Computed values

PbNi3C (Pm-3m, no. 221)
functional: r2SCAN
net magnetic moment: 0.00 μB/atom

Na2S2O7 (sodium pyrosulfate) (P1, no. 1)
functional: PBE
volume: 14.1 Å³/atom
lab value: Na2S2O7 (P-1): volume = 12.47 Å³/atom (diffraction)

Cs2Se (Fdd2)
functional: r2SCAN+rVV10
density: 4.15 g/cm³
energy above competing phases: 78 meV/atom
cohesive energy: 2.66 eV/atom
lab value: Cs2Se (phase not stated): density = 4.39 g/cm³ (pycnometric), cohesive energy = 2.85 eV per atom (heats of formation)

Na5CoO5C (Pmm2, no. 25)
functional: r2SCAN
density: 2.50 g/cm³
energy above competing phases: 35 meV/atom
cohesive energy: 4.20 eV/atom